Tl2HgSnTe4 (space group I-42m) | PET-OMAD-S (machine-learned potential) | mean atomic volume 31.1 Å³/atom [experimental value: volume = 31.54 Å³/atom (175 K, diffraction)]
Br3 Cl2 Cs2 In1 (space group Cm) | DFT-r2SCAN | mean atomic volume 39.8 Å³/atom
Co2 Mo1 Ni1 (space group Fmmm) | DFT (LDA) | mean atomic volume 11.0 Å³/atom
Ba2 Ga1 Sn4 Zn3 (space group P-4m2) | r2SCAN+SOC | mean atomic volume 25.9 Å³/atom
Pb3SnSe3Te (space group P4mm) | DFT-PBEsol | mean atomic volume 29.2 Å³/atom
O1 Sn2 Ti6 (space group P-3m1) | DFT-PBEsol | mean atomic volume 15.6 Å³/atom
Ti2MoP2 (space group P4/mbm) | DFT-HSE06 | mean atomic volume 13.8 Å³/atom
USbSe (space group P4/nmm) | DFT-r2SCAN | mean atomic volume 26.4 Å³/atom [experimental value: volume = 25.20 Å³/atom (diffraction)]
BaPb3 (space group R-3m) | MACE-MPA-0 (machine-learned potential) | mean atomic volume 35.0 Å³/atom
La2 N2 Pt1 (space group I4/mmm) | r2SCAN+rVV10+SOC | mean atomic volume 17.7 Å³/atom
Au1 Co1 O2 (space group R-3m) | MACE-MPA-0 (machine-learned potential) | mean atomic volume 11.7 Å³/atom
Y6AgAuZn4 (space group I4/mmm) | PET-MAD-S 1.6 (machine-learned potential) | mean atomic volume 22.9 Å³/atom